DFT results

crystal, symmetry, system, method, remark, result, expt.
orthorhombic CoNiCu, Imm2, "(010) facet, film 3.5 angstroms in thickness", PBEsol, -, electron work function 4.9 eV, -
monoclinic ordered W0.5Mo0.5S2, C2/m, "2D sheet, layer count 2", PBE+D3(BJ), -, mean nearest-neighbour distance 2.403 Å; z_max − z_min of the atomic positions 9.217 Å; average interlayer distance d 6.075 Å, -
monoclinic VSn2S2Se4, C2/m, "2D sheet, 1-layer slab", PBE+D3(BJ), -, mean nearest-neighbour distance 2.541 Å; z_max − z_min of the atomic positions 3.275 Å; lattice parameter a 3.573 Å; b-axis lattice constant 19.43 Å, -
trigonal GeSi5, P3m1, "neutral Ge vacancy defect (site 2 of 2), 48 atoms/cell", PBE, -, average outward relaxation of the first-neighbor shell around the defect -0.153 Å; largest atomic shift in the host crystal 0.361 Å, -
Mg2PtO4, Imma, "neutral Mg vacancy (4-fold site), 28-atom cell, from the pure elements", SevenNet-0 (machine-learned potential), -, formation enthalpy 6.1 eV, -
orthorhombic ordered NbAs0.5P0.5, Imm2, "neutral P vacancy defect, 36 atoms/cell", PBE, -, density of states within about 0.4 eV of the Fermi energy 0.405 states/eV per atom, -
cubic palladium diselenide (PdSe2), Pa-3, "(010) facet, film 9.4 angstroms in thickness", r2SCAN, -, electron work function 5.0 eV, "PdSe2 (puckered pentagonal layered, Pbca): work function = 4.88 eV (film, 20 layers, Kelvin probe force microscopy)"
Ti2Al2CN, Imm2, "(010) surface, 6.2 Å film", PET-MAD-S 1.6 (machine-learned potential), -, surface energy 1.5 J/m^2, -
orthorhombic ZnBi, Pbca, "(010) facet, film 4.1 angstroms in thickness", MACE-MPA-0 (machine-learned potential), -, surface energy 0.2 J/m^2, -
rhombohedral ordered Ga0.5Al1.5O3, R3, "substitutional Hg impurity at the Ga site, 1/4 substitution", PBE, -, total spin magnetic moment of the cell 1 μ_B; maximum local spin moment 0.162 μ_B, -
B2 HfRu, -, "(110) facet, film 13.6 angstroms in thickness", PBE, doubtful: it includes the strain energy of another functional's geometry, surface energy 2.3 J/m^2, -
zirconium trisulfide (ZrS3), -, 2D sheet, PBE, -, ionisation energy 5.9 eV, -
orthorhombic zinc monoantimonide, -, "(010) facet, film 7.7 angstroms in thickness", WC, doubtful: it includes the strain energy of another functional's geometry, surface energy 0.5 J/m^2, -
CaPbMo2O8, I-4, "neutral O vacancy (site 2 of 2), 24-atom cell, from the pure elements", r2SCAN+rVV10, doubtful: it includes the strain energy of another functional's geometry, formation enthalpy 5.2 eV, -
monoclinic Li3Al2GaO6, C2/m, -, HSE06@PBE, -, computed Eg 7.1 eV, -
orthorhombic aluminum monoxycarbide (Al2CO), Ima2, "(100) facet, film 7.9 angstroms in thickness", r2SCAN, -, ionisation energy 5.0 eV, -
magnesium (Mg), -, "film, in (10-11) orientation,, ca. 11 Å thick, outermost magnesium exchanged for lithium", PBE, -, mean nearest-neighbour distance 3.114 Å; z_max − z_min of the atomic positions 9.139 Å; distance from a substituent to the closest unsubstituted atom of the slab 3.023 Å, -
monoclinic WReS2Te2, Pm, -, PBE+D3(BJ), -, mean interatomic distance between tellurium and its 3 nearest neighbouring atoms 2.732 Å, -
tetragonal Al3PAs2, I-4m2, "(100) facet, film 4.0 angstroms in thickness", revPBE, doubtful: it includes the strain energy of another functional's geometry, surface energy 0.5 J/m^2, -
trigonal MgCdZn2S4, P3m1, "neutral Zn-on-Cd antisite, 32 atoms/cell", LDA, -, computed largest Eg near the Fermi energy 1.799 eV; computed energy separation between the highest filled and lowest empty states 1.799 eV, -
Sn3ZnO4, P-1, "neutral Sn vacancy (site 2 of 3), 32-atom cell", PBE+D3(BJ), -, computed largest Eg near the Fermi energy 1.176 eV; computed energy separation between the highest filled and lowest empty states 0.000 eV, -
WTi4C5, R-3m, "Ag substituting for Ti (site 2 of 2), 8.33% Ag", PBEsol, -, density of states within about 0.4 eV of the Fermi energy 0.336 states/eV per atom, -
triclinic Cs8Mg4SbAs3I4, P1, -, AM05, doubtful: it includes the strain energy of another functional's geometry, enthalpy of formation -1.0 eV per atom, -
orthorhombic ordered Ge0.5Si0.5O2, Cmmm, "(010) facet, film 6.1 angstroms in thickness", PBEsol, -, surface energy 0.9 J/m^2, -
Heusler TiCo2Sn, -, "(110) facet, film 6.4 angstroms in thickness", PBEsol, -, mean nearest-neighbour distance 2.485 Å; film thickness t from the outermost nuclear positions 4.699 Å; min. internuclear distance 2.411 Å, -
hexagonal tin carbide (SnC), P6_3mc, "neutral Sn vacancy defect (site 4 of 4), 48 atoms/cell", r2SCAN+D3(BJ)-ATM, -, maximum local spin moment 0.627 μ_B, -
corundum-type titanium(III) oxide, -, -, LDA, doubtful: it includes the strain energy of another functional's geometry, enthalpy of formation -3.4 eV per atom, "formation enthalpy = -1520.9 kJ/mol (β, 298 K)"
orthorhombic Ti2CuAl, Cmmm, "substitutional Zr impurity at the Ti site, dopant: Zr, 6.25%", PBE, -, density of states within about 0.4 eV of the Fermi energy 0.947 states/eV per atom, -
hexagonal HfSTe, P-6m2, "substitutional Sb impurity at the S site, 1/8 substitution", r2SCAN+rVV10, doubtful: it includes the strain energy of another functional's geometry, substitution energy E_sub 2.1 eV, -
SnPbGe2Se4, Pm, "neutral Cu interstitial, 32-atom cell, from the pure elements", optB86b-vdW, doubtful: it includes the strain energy of another functional's geometry, formation enthalpy 0.7 eV, -
triclinic BiSbSeTe2, P1, "neutral Te vacancy defect (site 4 of 4), 30 atoms/cell", HSE06, -, computed largest Eg near the Fermi energy 0.503 eV; computed energy separation between the highest filled and lowest empty states 0.503 eV, -
ScInO3, R-3, "(0001) surface, 14.5 Å film", SevenNet-l3i5+D3(BJ) (machine-learned potential), -, surface energy 1.3 J/m^2, -